1. Pb$_2$SnCd$_2$Te$_5$ in R3m, No. 160: TPSS mean atomic volume 31.7 Å³ per atom
2. K$_2$PbBrF$_6$ in Fm$\bar{3}$m, No. 225: DFT-PBEsol mean atomic volume 21.8 Å³ per atom
3. lead(II) zirconate in P4mm, No. 99: DFT-PBE mean atomic volume 15.0 Å³ per atom; vs experiment: PbZrO3 (Pbam): volume 14.25 Å³/atom (300 K, diffraction)
4. BaZnAsF in P4/nmm, No. 129: SevenNet-l3i5+D3(BJ) (machine-learned potential) mean atomic volume 21.4 Å³ per atom
5. GaSc$_2$BN$_4$ in Pm, No. 6: DFT-PBE mean atomic volume 11.8 Å³ per atom
6. cubic Mn$_3$Ga in Fm$\bar{3}$m, No. 225, spins ferromagnetic: WC mean atomic volume 11.4 Å³ per atom
7. CaSrTi2O6 in Fm-3m: DFT-PBEsol mean atomic volume 11.6 Å³ per atom
8. Ba$_2$SnTe$_4$ in I4/mmm, No. 139: MACE-MPA-0 (machine-learned potential) mean atomic volume 41.6 Å³ per atom
9. t-elemental selenium: MACE-MPA-0+D3(BJ) (machine-learned potential) (remark: doubtful: it relaxed to a cell whose proportions differ from the given one's by over 8%) mean atomic volume 28.7 Å³ per atom; vs experiment: volume 27.26 Å³/atom (diffraction)
10. W$_3$GeSi$_5$ in Fmm2, No. 42: PET-MAD-S 1.6 (machine-learned potential) mean atomic volume 13.6 Å³ per atom
11. KNbO$_2$S in P4mm, No. 99: DFT-PBE mean atomic volume 19.0 Å³ per atom
12. Sn$_3$Ge$_5$ in P3m1, No. 156, -1% biaxial strain in the (0001) plane: DFT-PBE mean atomic volume 28.2 Å³ per atom
13. tantalum monophosphide in P$\bar{6}$m2, No. 187: MACE-MPA-0 (machine-learned potential) mean atomic volume 15.4 Å³ per atom
14. lithium chloride in I4/mmm, No. 139: rev-vdW-DF2 mean atomic volume 20.1 Å³ per atom; vs experiment: LiCl (Fm-3m): volume 17.00 Å³/atom (diffraction)
15. wurtzite indium monophosphide: DFT-PBE mean atomic volume 26.3 Å³ per atom; vs experiment: InP (F-43m): volume 25.41 Å³/atom (diffraction)
16. Al2SbBi in Pm, Pm order with 44% unlike pairs: DFT-PBEsol mean atomic volume 30.6 Å³ per atom
17. PbSnI$_6$ in R3, No. 146: rev-vdW-DF2 mean atomic volume 41.4 Å³ per atom
18. Mg3Zn5O8 in Pm: DFT-PBE mean atomic volume 12.3 Å³ per atom
19. SnGeTe2 in P4/mmm: DFT-PBE mean atomic volume 30.7 Å³ per atom
20. MgZn$_2$O$_3$ in C2/m, No. 12, +0.75% biaxial strain in the (001) plane: DFT-PBEsol mean atomic volume 9.7 Å³ per atom
21. Gd2IrSi3 in P6/mmm: PBE+U mean atomic volume 19.8 Å³ per atom
22. InGa$_3$N$_4$ in P3m1, No. 156: GFN1-xTB (tight binding) mean atomic volume 13.9 Å³ per atom
23. SnSi$_3$O$_8$ in Pmm2, No. 25, +2% uniaxial strain along [001]: PET-MAD-S 1.6 (machine-learned potential) mean atomic volume 8.9 Å³ per atom
24. La$_2$Y$_2$N$_3$F$_3$ in Pm, No. 6, +1.6% uniaxial strain along [001]: SevenNet-0 (machine-learned potential) mean atomic volume 17.4 Å³ per atom